Benchmark for rock-salt HoSe (Fm-3m)

Volume
- calculated, r2SCAN+rVV10: 23.01 Å³/atom
- calculated, DFT (r2SCAN): 23.14 Å³/atom
- calculated, DFT (PBE): 23.47 Å³/atom
- expt.: 22.74 Å³/atom (diffraction)
- expt.: 22.91 Å³/atom (diffraction)